Calculated properties

| Formula | Symmetry | System | Functional | Remark | Result | expt. |
|---|---|---|---|---|---|---|
| α-plumbous oxide | P4/nmm, No. 129 | - | DFT-HSE06 | - | calculated largest energy gap near the Fermi level 1.887 eV; calculated energy gap between occupied and unoccupied states 1.887 eV | band gap = 1.9 eV (tetragonal, indirect) |
| Mg₃V₂O₈ (magnesium orthovanadate) | Cmce, No. 64 | substitutional Ru on the vanadium site, 1/4 substitution | SCAN0 | - | calculated largest energy gap near the Fermi level 2.922 eV; calculated energy gap between occupied and unoccupied states 2.922 eV; total spin moment per cell 1 Bohr magnetons; highest spin magnetic moment among all atomic sites 0.656 Bohr magnetons | undoped Mg3V2O8 (Cmce): optical gap = 3.85 eV (fundamental absorption boundary, optical absorption) |
| TiCoPtAl | R3m | Nb substituting for Ti, 1 in 8 | DFT-HSE06 | - | calculated largest energy gap near the Fermi level 0.434 eV; calculated energy gap between occupied and unoccupied states 0.000 eV | - |
| CdZnSeTe | I212121 | neutral Te interstitial, 32-atom cell | DFT-PBEsol | - | calculated largest energy gap near the Fermi level 0.336 eV; calculated energy gap between occupied and unoccupied states 0.336 eV | - |
| La₂TaN₃O | Immm, No. 71 | neutral Ta vacancy, 35-atom simulation cell | DD-r2SCANH | - | calculated largest energy gap near the Fermi level 0.594 eV; calculated energy gap between occupied and unoccupied states 0.240 eV; total spin moment per cell 1 Bohr magnetons; highest spin magnetic moment among all atomic sites 0.755 Bohr magnetons | - |
| SrV₃O₇ | Pmmn, No. 59 | substitutional Nb on the vanadium site (9-fold site), 1/12 substitution | HISS | - | calculated largest energy gap near the Fermi level 2.770 eV; calculated energy gap between occupied and unoccupied states 2.770 eV; total spin moment per cell 12 Bohr magnetons; highest spin magnetic moment among all atomic sites 0.801 Bohr magnetons | - |
| Ba₃W₂O₉ | R3̄c, No. 167 | substitutional Rh on the W site, 1/4 substitution | DFT-HSE06 | doubtful | calculated largest energy gap near the Fermi level 2.416 eV | - |
| Zn₂SSe | Pm, No. 6 | neutral Zn vacancy (site 2 of 6), 24-atom simulation cell | DFT-r2SCAN | - | calculated largest energy gap near the Fermi level 2.300 eV; calculated energy gap between occupied and unoccupied states 0.000 eV | - |
| Pb₂SSe | Pm, No. 6 | substitutional Te on the S site (site 1 of 3), 1/12 substitution | B3PW91 | doubtful: the cells may differ in a second way, such as a distortion that only some of them made, so their differences needn't come from the stated change | calculated largest energy gap near the Fermi level 1.443 eV; calculated energy gap between occupied and unoccupied states 1.443 eV | undoped PbS0.5Se0.5 (alloy, Fm-3m): band gap = 0.33 eV (300 K) |
| In₄Al₃P₅Sb₂ | Cm, No. 8 | substitutional Te on the Sb site (next to 3 Al and 1 In), 1/4 substitution | DFT-HSE06 | - | calculated largest energy gap near the Fermi level 1.122 eV; calculated energy gap between occupied and unoccupied states 0.000 eV | - |
| HfSnPtSe₆ | Cm, No. 8 | - | HISS | - | calculated largest energy gap near the Fermi level 1.669 eV; calculated energy gap between occupied and unoccupied states 1.669 eV | - |
| Ga₄PAs₂Sb | P4̄m2, No. 115 | - | DFT-HSE06 | - | calculated largest energy gap near the Fermi level 1.150 eV; calculated energy gap between occupied and unoccupied states 1.150 eV | - |
| Al₈As₇Sb | Cm, No. 8 | - | mBEEF | - | calculated largest energy gap near the Fermi level 1.616 eV; calculated energy gap between occupied and unoccupied states 1.616 eV | - |
| Rb₂CaMgSb₂ | P4̄m2, No. 115 | - | B3LYP | - | calculated largest energy gap near the Fermi level 2.190 eV; calculated energy gap between occupied and unoccupied states 2.190 eV | - |
| Ca₅VO₆ | C2/m, No. 12 | substitutional N on the O site (site 1 of 2), 1/24 substitution | DFT-r2SCAN | not the ground state | calculated largest energy gap near the Fermi level 0.656 eV; calculated energy gap between occupied and unoccupied states 0.656 eV | - |
| Pb₂SnSeTe₂ | P1, No. 1 | - | M06-SX | - | calculated largest energy gap near the Fermi level 0.615 eV; calculated energy gap between occupied and unoccupied states 0.615 eV | - |
| cooperite (platinous sulfide) | - | - | ωB97X | - | calculated largest energy gap near the Fermi level 6.181 eV; calculated energy gap between occupied and unoccupied states 6.181 eV | band gap = 1.4 eV (powder, diffuse reflectance) |
| K4Ta3NbO12 | Im-3m | neutral O interstitial, 40-atom cell | DFT-HSE06 | - | calculated largest energy gap near the Fermi level 3.098 eV; calculated energy gap between occupied and unoccupied states 3.098 eV | - |
| Ga8PAs6Sb | Pm | - | DFT-HSE06 | - | calculated largest energy gap near the Fermi level 0.942 eV; calculated energy gap between occupied and unoccupied states 0.942 eV | - |
| CuAlSnSe₄ | Imma, No. 74 | substitutional Ni on the Cu site, 1/4 substitution | DFT-HSE06 | - | calculated largest energy gap near the Fermi level 0.512 eV; calculated energy gap between occupied and unoccupied states 0.512 eV; total spin moment per cell 1 Bohr magnetons; highest spin magnetic moment among all atomic sites 0.995 Bohr magnetons | undoped CuAlSnSe4 (tetragonal): band gap = 1.9 eV |
| MgMoF5 | C2/c | Na substituting for Mg, 1 in 4 | DFT-PBEsol | not the ground state | calculated largest energy gap near the Fermi level 0.942 eV; calculated energy gap between occupied and unoccupied states 0.000 eV | - |
| LaPtSbO6 | P312 | neutral Pt vacancy, 54-atom cell | DFT-r2SCAN | - | calculated largest energy gap near the Fermi level 2.656 eV; calculated energy gap between occupied and unoccupied states 0.000 eV | - |
| K₂H₂FeOF₅ | C2/c, No. 15 | neutral O self-interstitial, 44-atom simulation cell | HISS | - | calculated largest energy gap near the Fermi level 5.404 eV; calculated energy gap between occupied and unoccupied states 5.404 eV; total spin moment per cell 20 Bohr magnetons; highest spin magnetic moment among all atomic sites 4.289 Bohr magnetons | - |
| GaAsS₃Se | P1, No. 1 | neutral antisite Se on the S sublattice (site 2 of 3), 36-atom simulation cell | DFT-PBEsol | - | calculated largest energy gap near the Fermi level 0.991 eV; calculated energy gap between occupied and unoccupied states 0.991 eV | - |
| TiSn3S5Se3 | Pm | - | M06-SX | - | calculated largest energy gap near the Fermi level 0.600 eV; calculated energy gap between occupied and unoccupied states 0.600 eV | - |
| Li₂MnTeO₆ | R3, No. 146 | substitutional Nb on the Te site, 1/4 substitution | DFT-HSE06 | doubtful: the run may have ended in a false, metastable or unconverged electronic or spin state | calculated largest energy gap near the Fermi level 2.179 eV; calculated energy gap between occupied and unoccupied states 0.000 eV | - |
| SiBiTe3 | - | neutral Si-on-Bi antisite in a sheet, 30-atom cell | HISS | - | calculated largest energy gap near the Fermi level 0.884 eV; highest spin magnetic moment among all atomic sites 0.188 Bohr magnetons | - |
| Cu2O | Pn-3m | Be substituting for Cu, 6.25% Be | DFT-r2SCAN | - | calculated largest energy gap near the Fermi level 0.606 eV; calculated energy gap between occupied and unoccupied states 0.000 eV | undoped Cu2O (cuprite, Pn-3m): band gap = 2.2 eV |
| epsilon-diindium trisulfide | - | substitutional Fe on the In site, 1/16 substitution | DFT-HSE06 | - | calculated largest energy gap near the Fermi level 1.604 eV; calculated energy gap between occupied and unoccupied states 1.604 eV; total spin moment per cell 5 Bohr magnetons; highest spin magnetic moment among all atomic sites 4.036 Bohr magnetons | undoped In2S3 (I41/amd): band gap = 1.96 eV |
| montroydite (HgO) | Pnma | Se substituting for O, 1 in 16 | M08-HX | - | calculated largest energy gap near the Fermi level 4.568 eV; calculated energy gap between occupied and unoccupied states 4.568 eV | undoped HgO (Pnma): band gap = 2.2 eV (at an unstated temperature) |
| MgSn₂O₅ | Cmc2₁, No. 36 | - | DFT-HSE06 | - | calculated largest energy gap near the Fermi level 3.601 eV; calculated energy gap between occupied and unoccupied states 3.601 eV | - |
| MgHgS2 | I-42d | neutral Mg vacancy, 40-atom cell | DD-r2SCANH | doubtful: the run may have ended in a false, metastable or unconverged electronic or spin state | calculated largest energy gap near the Fermi level 2.234 eV; total spin moment per cell 0.250 Bohr magnetons; highest spin magnetic moment among all atomic sites 0.055 Bohr magnetons | - |